Relaxed structures from a DFT study of Au on W's site in WO3 (P21/c)

They can include metastable forms and reference structures, such as a clean host or a free molecule. Learned potentials proposed many of the starting structures, and made any amorphous part.

A periodic cell (48 O and 16 W atoms), relaxed in DD-RSH-CAM with forces of up to 0.27 eV/Å left:
64
Lattice="0 -10.3897 0 10.5708 0 0.0118 5.0934 -5.1948 7.7434" pbc="T T T"
O 3.927 -6.686 0.028
O 9.27 -6.679 0.045
O 3.993 -1.496 0.03
O 9.2 -1.498 0.037
O 10.418 -10.272 1.735
W 1.271 -9.196 1.657
W 6.427 -9.058 1.671
O 5.129 -5.073 1.747
W 6.553 -3.999 1.664
W 1.143 -3.863 1.666
O 2.533 -10.475 1.767
O 5.118 -10.263 1.773
O 7.821 -5.267 1.783
O 10.416 -5.077 1.774
O 7.798 -10.437 1.861
O 2.514 -5.253 1.859
O 5.378 -7.62 2
O 10.658 -2.431 2.005
O 2.701 -7.893 2.114
O 7.989 -7.89 2.078
O 10.676 -7.664 2.108
O 2.709 -2.701 2.078
O 7.981 -2.69 2.131
O 5.398 -2.458 2.104
W 3.931 -11.802 2.195
W 9.077 -11.673 2.192
W 9.215 -6.607 2.202
W 3.796 -6.481 2.189
O 6.465 -9.252 3.828
O 11.754 -9.324 3.836
O 11.755 -4.057 3.833
O 3.876 -11.501 3.898
O 9.223 -11.493 3.902
O 3.931 -6.311 3.902
O 9.155 -6.3 3.902
O 6.461 -4.128 3.851
W 6.574 -9.109 5.545
W 11.721 -8.995 5.533
W 6.438 -3.796 5.544
O 7.677 -12.9 5.612
O 10.275 -7.924 5.637
O 12.96 -7.712 5.613
W 11.86 -3.916 5.551
O 4.984 -13.12 5.65
O 10.292 -13.145 5.722
O 12.966 -12.904 5.666
O 5.006 -7.956 5.724
O 7.68 -7.706 5.652
O 5.231 -10.506 5.949
O 7.847 -10.353 5.871
O 10.515 -5.308 5.949
O 13.133 -5.16 5.879
O 10.519 -10.502 6.004
O 13.114 -10.322 5.967
O 5.232 -5.315 6.007
O 7.83 -5.127 5.977
W 9.219 -11.727 6.066
W 14.385 -11.591 6.085
W 14.503 -6.535 6.073
W 9.1 -6.398 6.073
O 6.42 -14.065 7.702
O 11.697 -14.13 7.7
O 6.425 -8.932 7.698
O 11.7 -8.877 7.713

A periodic cell (1 Au, 48 O and 15 W atoms, charge +1), relaxed in HSE06 with forces of up to 0.34 eV/Å left:
64
Lattice="0 -10.3897 0 10.5708 0 0.0118 5.0934 -5.1948 7.7434" pbc="T T T"
O 6.617 -3.462 0.046
O 3.781 -6.889 0.061
O 9.218 -1.58 0.057
O 3.897 -1.364 0.109
O 2.067 -9.347 0.384
O 7.74 -5.445 1.526
O 5.052 -5.063 1.614
O 10.647 -10.489 1.698
O 5.137 -10.249 1.738
W 6.542 -9.013 1.676
W 6.588 -4.15 1.687
W 1.212 -3.886 1.67
O 7.845 -10.551 1.821
O 10.347 -4.986 1.764
O 2.436 -5.404 1.857
O 5.479 -7.579 1.989
O 2.793 -2.702 2.018
O 10.747 -2.387 2.031
O 8.109 -8.005 2.097
Au 1.582 -9.44 2.248
W 3.818 -6.547 2.247
W 4.135 -1.464 2.162
W 9.079 -11.798 2.255
O 10.781 -7.485 2.341
W 9.328 -6.613 2.251
O 8.077 -2.88 2.267
O 5.52 -2.483 2.374
O 2.975 -8.097 2.526
O 6.488 -4.405 3.715
O 3.735 -11.306 3.775
O 6.524 -9.288 3.802
O 11.789 -4.092 3.815
O 9.269 -11.462 3.95
O 9.059 -6.211 3.941
O 4.051 -6.143 3.92
O 11.666 -9.581 4.131
O 4.948 -13.119 5.38
O 7.639 -12.892 5.402
W 6.404 -3.771 5.353
W 6.586 -9.117 5.533
W 11.873 -3.902 5.545
O 12.945 -12.835 5.604
O 12.943 -7.668 5.579
O 10.286 -13.162 5.708
O 5.008 -7.941 5.67
O 10.22 -7.907 5.729
O 7.657 -7.667 5.671
W 11.705 -8.927 5.77
O 5.254 -10.522 5.898
O 7.875 -10.348 5.908
O 13.173 -5.125 5.911
O 10.529 -5.308 5.979
O 7.825 -5.037 5.957
W 9.22 -11.736 6.127
W 14.366 -11.57 6.089
W 14.549 -6.498 6.101
W 9.053 -6.326 6.078
O 5.279 -5.26 6.113
O 13.151 -10.264 6.224
O 10.506 -10.53 6.302
O 6.331 -13.791 7.538
O 11.779 -14.089 7.69
O 6.44 -8.945 7.686
O 14.516 -12.024 7.753

A periodic cell (1 Au, 48 O and 15 W atoms, charge +1), relaxed in DD-RSH-CAM with forces of up to 0.36 eV/Å left:
64
Lattice="0 -10.3897 0 10.5708 0 0.0118 5.0934 -5.1948 7.7434" pbc="T T T"
O 6.626 -3.521 0.035
O 9.209 -1.516 0.048
O 3.782 -6.828 0.055
O 3.928 -1.327 0.101
O 2.095 -9.322 0.393
O 7.787 -5.396 1.569
O 5.105 -5.107 1.623
O 10.67 -10.482 1.73
W 6.557 -9.027 1.681
W 6.597 -4.146 1.681
W 1.223 -3.895 1.675
O 5.165 -10.288 1.792
O 10.393 -5.022 1.833
O 7.894 -10.503 1.864
O 2.488 -5.343 1.896
O 5.44 -7.629 1.957
O 2.742 -2.637 1.964
O 10.696 -2.425 1.987
O 8.051 -7.946 2.055
Au 1.606 -9.411 2.244
W 3.844 -6.541 2.249
O 8.023 -2.825 2.229
W 4.131 -1.463 2.157
W 9.086 -11.808 2.252
O 10.708 -7.555 2.281
W 9.32 -6.606 2.257
O 5.463 -2.538 2.32
O 2.949 -8.047 2.508
O 6.498 -4.351 3.712
O 3.741 -11.367 3.775
O 6.525 -9.225 3.822
O 11.79 -4.018 3.832
O 9.273 -11.525 3.94
O 4.083 -6.177 3.911
O 9.069 -6.27 3.95
O 11.658 -9.509 4.11
O 5.003 -13.088 5.412
W 6.414 -3.78 5.359
O 7.677 -12.949 5.462
W 6.579 -9.106 5.541
O 12.981 -7.71 5.604
W 11.866 -3.891 5.552
O 12.995 -12.895 5.666
O 5.043 -7.903 5.719
O 7.702 -7.722 5.731
O 10.329 -13.118 5.759
W 11.715 -8.928 5.762
O 10.272 -7.867 5.759
O 5.213 -10.481 5.865
O 7.828 -10.393 5.87
O 10.479 -5.264 5.942
O 13.122 -5.175 5.868
O 7.777 -5.105 5.94
W 9.207 -11.72 6.126
W 14.374 -11.569 6.082
W 14.534 -6.485 6.101
W 9.058 -6.329 6.082
O 5.231 -5.233 6.066
O 10.46 -10.488 6.247
O 13.112 -10.314 6.162
O 6.287 -13.896 7.538
O 11.768 -14.162 7.708
O 14.523 -11.951 7.748
O 6.427 -9.011 7.705
